Computed values

| Formula | Symmetry | System | experiment | Functional | Remark | Result |
|---|---|---|---|---|---|---|
| monoclinic Mo3WS4Se4 | Cm | neutral vacancy on the Se sublattice (site 2 of 4), 24-atom supercell | - | optB88-vdW | - | calculated widest gap near the Fermi level 0.368 eV; calculated gap between filled and empty levels 0.368 eV |
| orthorhombic AlInPSb | Pmm2 | - | - | mBJ | - | calculated widest gap near the Fermi level 0.862 eV; calculated gap between filled and empty levels 0.862 eV |
| trigonal Zn5CdO6 | P3m1 | Mg at the Zn position (site 3 of 5), Mg doping level: 5% | - | PBE0@PBE | - | calculated widest gap near the Fermi level 2.685 eV; calculated gap between filled and empty levels 2.685 eV |
| hexagonal SrNaAs | P-62m | Se at the As position (next to 6 Na and 3 Sr), 1 in every 9 substituted | - | HSE06 | - | calculated widest gap near the Fermi level 1.019 eV; calculated gap between filled and empty levels 0.000 eV; net spin moment of the cell 1 μB; largest spin moment on one atom 0.014 μB |
| rhombohedral ordered Ge0.375Si0.625 | R3m | - | - | PBE0 | - | calculated widest gap near the Fermi level 1.799 eV; calculated gap between filled and empty levels 1.799 eV |
| orthorhombic CsBC7 | Amm2 | P at the C position (site 2 of 5), P doping level: 14.3% | - | rSCAN | - | calculated widest gap near the Fermi level 0.373 eV; calculated gap between filled and empty levels 0.000 eV |
| Hf2SnGeO8 | Cmmm | neutral Ge-on-Hf antisite, 24-atom cell | - | HSE06@PBE | - | calculated widest gap near the Fermi level 3.552 eV; calculated gap between filled and empty levels 3.552 eV |
| MgCdZn2O4 | Pm | - | - | HSE06@PBE | - | calculated widest gap near the Fermi level 2.321 eV; calculated gap between filled and empty levels 2.321 eV |
| K3Ta2NbO9 | P4/mmm | - | - | HSE06 | - | calculated widest gap near the Fermi level 2.915 eV; calculated gap between filled and empty levels 2.915 eV |
| GeS2 | - | Ga at the Ge position in a sheet, Ga doping level: 12.5% | - | PBEsol | - | calculated widest gap near the Fermi level 1.460 eV; calculated gap between filled and empty levels 0.000 eV |
| monoclinic CoLiF4 | P21/c | - | - | PBE | not the ground state | calculated widest gap near the Fermi level 0.231 eV |
| rhombohedral BiNbLi2O6 | R3 | Re at the Nb position, 1 in every 4 substituted | - | HSE06@PBE | - | calculated widest gap near the Fermi level 1.855 eV; calculated gap between filled and empty levels 1.855 eV |
| monoclinic Li2H2SeO5 | P21 | - | - | PBE0 | - | calculated widest gap near the Fermi level 7.043 eV; calculated gap between filled and empty levels 7.043 eV |
| monoclinic NaOH | P21/m | neutral O vacancy, 24-atom cell | - | r2SCAN | - | calculated widest gap near the Fermi level 4.102 eV; calculated gap between filled and empty levels 4.102 eV |
| P | - | As substitutional in a sheet, biaxially strained in plane by +0.8%, doped at 1 in 32 | - | PBE | - | calculated widest gap near the Fermi level 0.932 eV; calculated gap between filled and empty levels 0.932 eV |
| orthorhombic GaIn2P2As | Imm2 | - | - | mBJ | - | calculated widest gap near the Fermi level 1.357 eV; calculated gap between filled and empty levels 1.357 eV |
| orthorhombic ordered Cd0.5Zn0.5Se | Pmc21 | neutral vacancy on the Cd sublattice, 32-atom supercell | undoped Cd0.5Zn0.5Se (alloy, F-43m): band gap 2.1 eV (experimental value quoted from Adachi's 2009 compilation) | PBE | doubtful: the moment doesn't fit the electron count, so bands are partly filled on this k-mesh | calculated widest gap near the Fermi level 0.834 eV; calculated gap between filled and empty levels 0.000 eV |
| orthorhombic ordered W0.75Mo0.25S2 | Pmm2 | P at the S position (site 1 of 4), 1 in every 16 substituted | W0.75Mo0.25S2 (alloy, P63/mmc): optical gap 1.9 eV (1 layer, reflectance contrast at room temperature) | GFN1-xTB (tight binding) | - | calculated widest gap near the Fermi level 0.564 eV; calculated gap between filled and empty levels 0.000 eV |
| tetragonal BiGa2Se4 | P4/nnc | Al at the Ga position (site 1 of 2), 1 in every 8 substituted | - | PBEsol | - | calculated widest gap near the Fermi level 1.846 eV; calculated gap between filled and empty levels 1.846 eV |
| Li2ZnGeO4 | Pc | - | - | HSE06@PBE | - | calculated widest gap near the Fermi level 5.052 eV; calculated gap between filled and empty levels 5.052 eV |
| monoclinic ZnMg5O6 | Cm | neutral interstitial Li atom, 36-atom supercell | - | PBE+D3(BJ) | - | calculated widest gap near the Fermi level 2.621 eV; calculated gap between filled and empty levels 0.000 eV |
| Al2ZnO4 spinel | - | - | - | HSE06@PBE | - | calculated widest gap near the Fermi level 6.191 eV; calculated gap between filled and empty levels 6.191 eV |
| trigonal Bi6TeSe5 | P3m1 | neutral vacancy on the Se sublattice (site 2 of 5), 36-atom supercell | - | PBE0 | - | calculated widest gap near the Fermi level 0.573 eV; calculated gap between filled and empty levels 0.573 eV |
| orthorhombic GaTeCl | Pnnm | - | - | PBE+D3(BJ) | - | calculated widest gap near the Fermi level 2.151 eV; calculated gap between filled and empty levels 2.151 eV |